Computed values

Q: What does DFT-PBEsol give for trigonal N₆Sc₅Y (P-3m1, #164) (-1.2% biaxial strain parallel to (0001))?
A: The volume is 11.5 Å³/atom.

Task: estimate the DFT-PBE result for MgSnZn2O4 (P3m1) (remark: doubtful: the cell is unstable against strain in DFT).
Answer: elastic constant C11 131.6 GPa, elastic constant C12 74.91 GPa, elastic constant C13 64.86 GPa, elastic constant C33 147.7 GPa and elastic constant C44 -150.8 GPa

Task: estimate the DFT (LDA) result for orthorhombic GeSe₂Sn (Pmc2₁, #26) (uniaxial strain ∥ [100]: -4.5%, transverse dimensions constant).
Answer: energy relative to the unstrained cell 15.09 meV/atom and uniaxial stress, positive in tension -4.504 GPa

Q: What does DFT-PBE give for orthorhombic HfN₄Ti₂Zr (Pmmm, #47) (-0.8% biaxial strain parallel to (010))?
A: The lattice constant a is 3.111 Å, the lattice constant b is 4.442 Å, the lattice constant c is 6.228 Å, the density is 8.134 g/cm³, the mean distance to the nearest neighbour is 2.189 Å and the shortest distance from N to its first shell of neighbours is 2.177 Å.

Task: estimate the DFT-PBE result for monoclinic Cd₃HgS₅Zn (Cm, #8).
Answer: hole mass (harmonic mean over directions) 0.287 m_e

Q: What does revTPSS give for Ga3AlO6 (R3) (remark: doubtful: it includes the strain energy of another functional's geometry)?
A: The formation energy is -2.19 eV/atom.

Q: What does PBE0 give for argutite (germanium oxide)?
A: The theoretical smallest direct gap is 3.952 eV.
As measured, GeO2 (P42/mnm) has a band gap of 4.68 eV (rutile, 10 K, optical absorption).

Q: What does SevenNet-0 (machine-learned potential) give for Cd2Zn2S3Se (P3m1)?
A: The volume is 23.9 Å³/atom.

Q: What does PET-OMAD-S (machine-learned potential) give for tetragonal BiCuOTe (P4/nmm, #129) (under uniaxial strain of +1.5% in the [001] direction)?
A: The energy relative to the unstrained cell is 0.844 meV/atom and the uniaxial stress, positive in tension is 0.996 GPa.

Q: What does rev-vdW-DF2 give for trigonal Ge₂S₅SbSc (P3m1, #156)?
A: The theoretical smallest direct gap is 0.836 eV.

Task: estimate the DFT-PBE result for tetragonal BiGaO₃ (I4/mcm, #140) (9 GPa).
Answer: lattice constant a 5.383 Å, lattice constant c 7.868 Å, density 9.519 g/cm³, mean distance to the nearest neighbour 2.056 Å and mean distance from the Bi site to its 4 nearest neighbours 2.434 Å

Task: estimate the PET-OMAD-S+D3(BJ) (machine-learned potential) result for beta-silicon nitride (+3% biaxial strain parallel to (11-20), zero out-of-plane strain).
Answer: energy relative to the unstrained cell 31.55 meV/atom and mean in-plane stress, positive in tension 15.30 GPa

Q: What does DFT-PBE give for Ga5PAs4 (R3m)?
A: The volume is 23.1 Å³/atom.

Task: estimate the DFT (LDA) result for trigonal LaO₆Sc₂Y (P-3m1, #164).
Answer: lattice constant a 3.612 Å, lattice constant c 12.04 Å, density 5.049 g/cm³ and mean distance to the nearest neighbour 2.079 Å

Q: What does DFT-PBE give for monoclinic B₇CCrV (Pm, #6) (+1.5% biaxial strain parallel to (001))?
A: The density of states within about 0.2 eV of the Fermi level is 0.134 states/eV per atom.

Q: What does DFT (LDA) give for monoclinic Al₇Co₂Ni₅ (P2/m, #10) (+2.4% biaxial strain parallel to (010))?
A: The lattice constant a is 6.494 Å, the lattice constant b is 2.733 Å, the lattice constant c is 9.217 Å, the density is 6.157 g/cm³, the mean distance to the nearest neighbour is 2.459 Å and the shortest distance from Al to its first shell of neighbours is 2.445 Å.